Computed values

formula	space group	system	theory	result	experiment
VPd3	Pm-3m	+1% biaxial strain in the (001) plane	PBEsol+SOC	average DOS within approximately ±0.2 eV of the Fermi level 1.216 states/eV per atom; maximum atom-resolved spin moment 1.352 μ_B; largest orbital moment magnitude on any atom 0.024 μ_B	-
Pt3Al4	R-3m	cell parameters taken from Rh3Al4	HSE06	average DOS within approximately ±0.2 eV of the Fermi level 0.234 states/eV per atom	-
HfIr5Al4	P4/mmm	-	HSE06	average DOS within approximately ±0.2 eV of the Fermi level 0.122 states/eV per atom	-
K2NbCl2Br4	C2/m	-	r2SCAN	average DOS within approximately ±0.2 eV of the Fermi level 1.051 states/eV per atom	-
Nb4CrCuB4	P4/m	-	OFR2	average DOS within approximately ±0.2 eV of the Fermi level 0.242 states/eV per atom	-
Ti3Se2Te4	P-3m1	cell parameters taken from Zr3Se2Te4	rVV10	average DOS within approximately ±0.2 eV of the Fermi level 0.640 states/eV per atom; GH 11.83 GPa; isotropic Young's modulus in the Voigt–Reuss–Hill (VRH) scheme 27.97 GPa; c11 55.30 GPa; c12 8.24 GPa; c13 5.18 GPa	-
ScAg5As	P4/mmm	+2% biaxial strain in the (001) plane	LDA	average DOS within approximately ±0.2 eV of the Fermi level 0.521 states/eV per atom; total energy per atom referenced to zero strain 2.818 meV per atom; avg. in-plane stress (+ = tension) 1.271 GPa	-
BaCu2SnGe	I4mm	-1.2% biaxial strain in the (001) plane	HSE06	average DOS within approximately ±0.2 eV of the Fermi level 0.315 states/eV per atom; total energy per atom referenced to zero strain 1.987 meV per atom; avg. in-plane stress (+ = tension) -1.285 GPa	-
NpS	Fm-3m	-	PBEsol	average DOS within approximately ±0.2 eV of the Fermi level 3.019 states/eV per atom; average electron speed at the Fermi level 1.137 10⁵ m/s; spin polarization near the Fermi level 78.78 %; maximum atom-resolved spin moment 3.268 μ_B	ordered moment = 0.9 μB (for Np)
Ni4GaSn2Sb	I4/mmm	-	SOGGA11	average DOS within approximately ±0.2 eV of the Fermi level 0.729 states/eV per atom	-
Y4SeO2	R-3m	-	PBEsol	average DOS within approximately ±0.2 eV of the Fermi level 0.545 states/eV per atom	-
Sc4RuPd2Zn	R-3m	-	PBEsol	average DOS within approximately ±0.2 eV of the Fermi level 0.558 states/eV per atom; GH 48.09 GPa; isotropic Young's modulus in the Voigt–Reuss–Hill (VRH) scheme 127.0 GPa; c11 183.6 GPa; c12 91.72 GPa; c13 80.70 GPa	-